1. tetragonal ZnCuLaGe₂ (space group I-4m2, #119), using the SrCuZnGe₂ cell parameters: DFT-HSE06 density of states within about 0.2 eV of the Fermi level 0.329 states/eV per atom
2. tetragonal NiFeHfSi₂ (space group I-4m2, #119): DFT-HSE06 density of states within about 0.2 eV of the Fermi level 0.268 states/eV per atom
3. orthorhombic ZnCo (space group Pmmn, #59): DFT-r2SCAN density of states within about 0.2 eV of the Fermi level 0.682 states/eV per atom, mean Fermi velocity 3.389 10⁵ m/s, spin polarisation near the Fermi level -59.18 %, largest spin moment on one atom 1.717 μB
4. cubic ZnAuLaCa (space group F-43m, #216): DFT-r2SCAN density of states within about 0.2 eV of the Fermi level 0.671 states/eV per atom, mean Fermi velocity 4.529 10⁵ m/s
5. rhombohedral Zn₃Co₂Fe₃ (space group R3m, #160), under 3 GPa: DFT-PBEsol density of states within about 0.2 eV of the Fermi level 0.862 states/eV per atom, spin polarisation near the Fermi level -55.82 %, largest spin moment on one atom 2.442 μB
6. orthorhombic Pd₅SrGe₂ (space group Immm, #71), (001) in-plane biaxial strain of +3.6%, no out-of-plane cell relaxation: DFT-r2SCAN density of states within about 0.2 eV of the Fermi level 0.431 states/eV per atom, energy relative to the unstrained cell 34.18 meV/atom, mean in-plane stress, positive in tension 7.807 GPa
7. cubic Cu₃AsSe₄ (space group P-43m, #215), uniaxial strain ε = -3% along [001]: r2SCAN+D3(BJ) density of states within about 0.2 eV of the Fermi level 0.370 states/eV per atom
8. tetragonal Bi₂U (space group P4/nmm, #129): TASK (remark: not the ground state) density of states within about 0.2 eV of the Fermi level 1.084 states/eV per atom, spin polarisation near the Fermi level 67.46 %, largest spin moment on one atom 2.334 μB [observed: ordered moment = 2.1 μB (for U)]
9. tetragonal AlMn₈ (space group I4/mmm, #139): DFT-r2SCAN (remark: doubtful) density of states within about 0.2 eV of the Fermi level 0.774 states/eV per atom, spin polarisation near the Fermi level 45.58 %, largest spin moment on one atom 2.633 μB
10. tetragonal Ni₃P₂ (space group P-4m2, #115), +3% strain along [100], no Poisson relaxation: DFT-HSE06 density of states within about 0.2 eV of the Fermi level 0.434 states/eV per atom, energy relative to the unstrained cell 6.386 meV/atom, uniaxial stress, positive in tension 5.667 GPa
11. tetragonal Au₂Nb₃ (space group I4/mmm, #139): LAK density of states within about 0.2 eV of the Fermi level 0.643 states/eV per atom
12. orthorhombic Zr₂WHfSi₄ (space group Pmm2, #25), using the HfWTi₂Si₄ cell parameters: DFT-r2SCAN density of states within about 0.2 eV of the Fermi level 0.470 states/eV per atom
13. Mg4Pt2Ag (space group R-3m), -2.4% biaxial strain in the (0001) plane, other dimensions held: rev-vdW-DF2 density of states within about 0.2 eV of the Fermi level 0.353 states/eV per atom
14. tetragonal TaHfBa₂O₆ (space group P4/mmm, #123), biaxial ε_∥ = -2%, (110) plane: LAK density of states within about 0.2 eV of the Fermi level 0.237 states/eV per atom
15. tetragonal Ir₈Ge (space group I4/mmm, #139), using the Ni₈Ge cell parameters: DFT-PBEsol density of states within about 0.2 eV of the Fermi level 0.785 states/eV per atom
16. HfZr2STe5 (space group Cm), -0.5% biaxial strain in the (001) plane: r2SCAN+D3(BJ) density of states within about 0.2 eV of the Fermi level 0.177 states/eV per atom, energy relative to the unstrained cell 0.306 meV/atom, mean in-plane stress, positive in tension -0.263 GPa
17. tetragonal CoV₅Si₂ (space group P-4m2, #115): DFT-r2SCAN density of states within about 0.2 eV of the Fermi level 0.732 states/eV per atom, shear modulus (Hill average) 123.8 GPa, Young's modulus (Hill average) 312.3 GPa, elastic constant C11 365.7 GPa, elastic constant C12 154.0 GPa, elastic constant C13 113.7 GPa
18. tetragonal Al₃Cr₄Ta (space group P4/mmm, #123): DFT-r2SCAN density of states within about 0.2 eV of the Fermi level 0.365 states/eV per atom, spin polarisation near the Fermi level -56.62 %, largest spin moment on one atom 2.938 μB, orbital moment of the most magnetic element -0.023 μB
19. rhombohedral SnPb₃MgSe₅ (space group R3m, #160), using the MgPb₃SnS₅ cell parameters: DFT-PBEsol density of states within about 0.2 eV of the Fermi level 0.037 states/eV per atom
20. orthorhombic PtNbSi (space group Imma, #74): optB88-vdW density of states within about 0.2 eV of the Fermi level 0.455 states/eV per atom
21. ZrTaTi6 (space group Amm2): r2SCAN+SOC density of states within about 0.2 eV of the Fermi level 1.008 states/eV per atom
22. L12 Pd₃Ti (space group Pm-3m, #221): optB88-vdW (remark: doubtful: the average over energy may be far from the value at the Fermi level itself, and can even change the other way) density of states within about 0.2 eV of the Fermi level 0.618 states/eV per atom, mean Fermi velocity 2.062 10⁵ m/s
23. monoclinic Cu₃Ir (space group C2/m, #12): DFT-r2SCAN density of states within about 0.2 eV of the Fermi level 0.649 states/eV per atom, mean Fermi velocity 3.907 10⁵ m/s
24. orthorhombic Sn₂PdBa (space group Cmcm, #63): WC density of states within about 0.2 eV of the Fermi level 0.543 states/eV per atom
25. CuPtNi2Al2 (space group Amm2), +1.6% uniaxial strain along [001]: DFT (LDA) density of states within about 0.2 eV of the Fermi level 0.439 states/eV per atom
26. AlBiSe (space group Cmc21): rSCAN density of states within about 0.2 eV of the Fermi level 0.152 states/eV per atom
27. tetragonal WHf₈ (space group I4/mmm, #139): rev-vdW-DF2 density of states within about 0.2 eV of the Fermi level 1.440 states/eV per atom
28. cubic Li₃Ge (space group Fm-3m, #225): DFT-PBEsol density of states within about 0.2 eV of the Fermi level 0.326 states/eV per atom, mean Fermi velocity 7.668 10⁵ m/s, shear modulus (Hill average) 25.46 GPa, Young's modulus (Hill average) 61.38 GPa, elastic constant C11 48.16 GPa, elastic constant C12 28.03 GPa
29. bcc Nb, biaxial ε_∥ = +0.8%, (110) plane: DFT-PBEsol density of states within about 0.2 eV of the Fermi level 1.525 states/eV per atom, mean Fermi velocity 5.586 10⁵ m/s, energy relative to the unstrained cell 0.698 meV/atom, mean in-plane stress, positive in tension 0.984 GPa
30. cubic LiRu₂Nb (space group Fm-3m, #225), using the NbRu₂Zn cell parameters: DFT-PBEsol density of states within about 0.2 eV of the Fermi level 0.886 states/eV per atom, mean Fermi velocity 3.652 10⁵ m/s, shear modulus (Hill average) 61.57 GPa, Young's modulus (Hill average) 164.7 GPa, elastic constant C11 253.2 GPa, elastic constant C12 126.8 GPa
31. cubic Co₂MnGe (space group Fm-3m, #225), (001) in-plane biaxial strain of +1.6%, no out-of-plane cell relaxation: TASK (remark: doubtful: the run may have ended in a false, metastable or unconverged electronic or spin state) density of states within about 0.2 eV of the Fermi level 0.532 states/eV per atom, mean Fermi velocity 4.141 10⁵ m/s, spin polarisation near the Fermi level -12.92 %, largest spin moment on one atom 3.564 μB [observed: unstrained Co2MnGe (Fm-3m): ordered moment = 3.61 μB (for Mn, spin moment, neutron scattering)]
32. Ir4CoAl5 (space group P4/mmm), +2.4% biaxial strain in the (001) plane: DFT-PBEsol density of states within about 0.2 eV of the Fermi level 0.254 states/eV per atom, spin polarisation near the Fermi level 5.29 %, largest spin moment on one atom 0.493 μB, mean in-plane stress, positive in tension 9.368 GPa